First-principles data

compound	space group	system	theory	remark	result	expt.
AgCo3Ir2	P3m1, #156	(11-20)-oriented surface, 5.3 Å film	HSE06	-	calculated band gap 0.00 eV	-
Ge2Bi2STe4	R3m	-	HSE06	-	calculated widest gap near the Fermi level 0.919 eV; calculated gap between filled and empty levels 0.919 eV	-
Lu3Si4Y	Cm, #8	-	PBEsol	-	density of states within about 0.4 eV of the Fermi level 0.484 states/eV per atom; shear modulus (Hill average) 72.01 GPa; Young's modulus (Hill average) 174.7 GPa; highest zone-centre vibration of the computed cell 368.2 cm⁻¹; energy of mixing from YSi and LuSi in the Cmcm structure 6.303 meV/atom; Poisson's ratio (Hill average) 0.213	-
Na2CdGeSe4	I-4	Sb substituting for Ge, 1 in 4	HSE06	-	calculated widest gap near the Fermi level 1.220 eV; calculated gap between filled and empty levels 0.507 eV; net spin moment of the cell 1 μB; largest spin moment on one atom 0.151 μB	-
S2Ti	C2/m, #12	two-dimensional structure, 2 layers	r2SCAN	-	ionization energy 6.05 eV	-
Hf3N3Zr	R3m, #160	-	SevenNet-0 (machine-learned potential)	-	formation energy -1.53 eV/atom	-
Fe4GaTi5	P4/mmm, #123	(101)-oriented surface, 5.7 Å film	LDA	-	density of states within about 0.2 eV of the Fermi level 1.071 states/eV per atom	-
MnGaAl	Amm2	Zn substituting for Al (site 1 of 2), 1 in 12	PBEsol	-	lattice constant a 4.205 Å; lattice constant b 5.220 Å; lattice constant c 8.417 Å; mean distance from the doped site to its 10 nearest neighbours 2.680 Å; change in volume per atom 0.031 %	-
HfN	P63/mmc	(10-10) surface, 10.8 Å film	PBEsol	-	surface energy 2.41 J/m2	-
GaRu4Zr3	C2/m, #12	-	mTASK	-	calculated band gap 0.00 eV	-
GdMn2Si2	I4/mmm	-	PBEsol+SOC	-	net magnetic moment 2.06 μB/atom	saturation moment per atom = 0.9 μB (tetragonal ThCr2Si2-type, 5 K, vibrating sample magnetometry)
Mo3S5Se3Sn	P3m1, #156	neutral vacancy on the sulfur sublattice (site 4 of 5), 36-atom cell, from the pure elements	HSE06+D3(BJ)	doubtful: it includes the strain energy of another functional's geometry	formation energy -0.44 eV	-
FeNb2S6	C2/m, #12	two-dimensional structure, 2 layers	r2SCAN+rVV10	-	density of states within about 0.2 eV of the Fermi level 0.184 states/eV per atom; spin polarisation near the Fermi level -14.30 %; largest spin moment on one atom 2.530 μB	-
BCa3O3P	P63/mmc, #194	nickel-for-boron substitution, 1 in 6	HSE06	-	substitution energy 6.35 eV	-
InSiTe3	P-31m, #162	ruthenium-for-silicon substitution, 1 in 6	r2SCAN+D3(BJ)	-	lattice constant a 7.050 Å; lattice constant c 7.220 Å; mean distance from the doped site to its 4 nearest neighbours 2.441 Å; change in volume per atom -0.679 %	-
Sn5SrTe6	C2/m, #12	(010)-oriented surface, 20.2 Å film	r2SCAN	-	mean distance to the nearest neighbour 3.069 Å; distance between the film's outermost nuclei 18.45 Å; shortest distance between two atoms 2.929 Å	-
CuF3Na	Pnma, #62	(100)-oriented surface, 8.3 Å film	LDA	-	largest spin moment on one atom 0.000 μB	-
La2NiO6Ti	R-3, #148	(11-20)-oriented surface, 5.6 Å film	HSE06	not the ground state	surface energy 0.96 J/m2	-
wurtzite MgSe	P63mc	Sb substituting for Se, 1 in 24	r2SCAN	-	lattice constant a 4.254 Å; lattice constant c 6.796 Å; mean distance from the doped site to its 4 nearest neighbours 2.794 Å; change in volume per atom 1.265 %	-
CuHfPt2	-	(100)-oriented film, about 8 Å thick ({110} on the underlying tetragonal axes), with Zn for the outermost Cu	r2SCAN	-	density of states within about 0.2 eV of the Fermi level 0.776 states/eV per atom	-
Ti2VC	P63/mmc	-	PBEsol	-	volume 12.9 Å³/atom	-
B2 AsNp	-	(110)-oriented surface, 9.7 Å film	PBEsol+SOC	-	surface energy 1.03 J/m2	-
Pt2SSe3	-	aluminum-for-platinum substitution (next to 6 Se) in a sheet, 1 in 12	r2SCAN	-	lattice constant a 3.607 Å; lattice constant b 12.68 Å; height between the outermost atoms 2.915 Å; mean distance from the doped site to its 6 nearest neighbours 2.561 Å; change in area per atom -1.467 %	-
AlAu3Y2Zn4	P-4m2, #115	nickel-for-zinc substitution (site 3 of 3), 1 in 16	PBEsol	-	density of states within about 0.4 eV of the Fermi level 0.478 states/eV per atom	-
AgPt2Sc	I4/mmm, #139	copper-for-silver substitution, 1 in 8	r2SCAN+SOC	doubtful: it includes the strain energy of another functional's geometry	substitution energy -0.24 eV	-
S2Sb	-	bismuth-for-sulfur substitution (next to 1 Sb) in a sheet, 1 in 20	HSE06	doubtful: the cells may differ in a second way, such as a distortion that only some of them made, so their differences needn't come from the stated change	substitution energy 1.49 eV	-
VW	-	(100)-oriented film, about 8 Å thick	BEEF-vdW	-	density of states within about 0.2 eV of the Fermi level 1.163 states/eV per atom; spin polarisation near the Fermi level 21.52 %; largest spin moment on one atom 1.319 μB	-
La2PoH4	R-3m	neutral H vacancy (10-fold site), 49-atom cell	PBEsol	-	net spin moment of the cell 1 μB; largest spin moment on one atom 0.051 μB	-
InS2SbSe	P21/m, #11	-	HSE06+D3	-	mean spacing of the layers 6.434 Å	-
Bi3GaO6	P21/c, #14	(001)-oriented surface, 8.1 Å film	HISS+SOC	-	ionization energy 6.24 eV	-
AlCu2GaTe4	I-42m, #121	neutral vacancy on the tellurium sublattice, 32-atom cell	PBE0	-	calculated widest gap near the Fermi level 1.669 eV; calculated gap between filled and empty levels 1.669 eV	AlCu2GaTe4 (alloy, I-42d): band gap = 1.42 eV (nanostructure)
Cu5GePd6	Cmmm, #65	(010)-oriented surface, 6.3 Å film	PBEsol	-	surface energy 1.73 J/m2	-